DFT results

At the DFT-PBEsol level, In$_{3}$Al$_{2}$PSb$_{4}$ (C2, monoclinic) shows a formation enthalpy of -0.13 eV atom⁻¹. According to DFT-PBEsol, Ca$_{3}$NiO$_{4}$ (R$\bar{3}$c, rhombohedral) has a formation enthalpy of -2.37 eV atom⁻¹. According to revTPSS, PdPtSe$_{4}$ (Pca2$_{1}$, orthorhombic) (remark: doubtful: it includes the strain energy of another functional's geometry) has a formation enthalpy of -0.16 eV atom⁻¹. At the DFT-PBEsol level, AuCu3-type LuGa$_{3}$ shows a formation enthalpy of -0.53 eV atom⁻¹. Experiment gives LuGa3 (Pm-3m) a formation enthalpy of -209 kJ/mol (high-temperature direct synthesis calorimetry). At the PET-OMat-S (machine-learned potential) level, Ga$_{3}$Y$_{4}$BN$_{8}$ (P3m1, trigonal) shows a formation enthalpy of -0.76 eV atom⁻¹. According to rev-vdW-DF2, trigonal ReTa2S2Se4 (P3m1, trigonal) has a formation enthalpy of -0.65 eV atom⁻¹. According to SevenNet-l3i5 (machine-learned potential), Ca$_{4}$N$_{2}$HBr (R$\bar{3}$m, rhombohedral) has a formation enthalpy of -1.12 eV atom⁻¹. According to DFT (r2SCAN), Ru$_{2}$Ta$_{2}$C$_{3}$ (C2/m, monoclinic) has a formation enthalpy of -0.18 eV atom⁻¹. At the PET-MAD-S 1.6+D3(BJ) (machine-learned potential) level, Mg$_{2}$Zn$_{2}$S$_{3}$Se (R3m, rhombohedral) shows a formation enthalpy of -1.33 eV atom⁻¹. According to r2SCAN+D3(BJ), LiI (P6$_{3}$/mmc, hexagonal) has a formation enthalpy of -1.58 eV atom⁻¹. As measured, LiI (cubic, Fm-3m) has a formation enthalpy of -270.3 kJ/mol (298 K). At the r2SCAN-L level, MnAl2Sn (P63/mmc) (remark: doubtful: it includes the strain energy of another functional's geometry) shows a formation enthalpy of 0.10 eV atom⁻¹. According to vdW-DF2, In$_{8}$Al$_{2}$P$_{8}$BiSb (Pm, monoclinic) has a formation enthalpy of -0.24 eV atom⁻¹.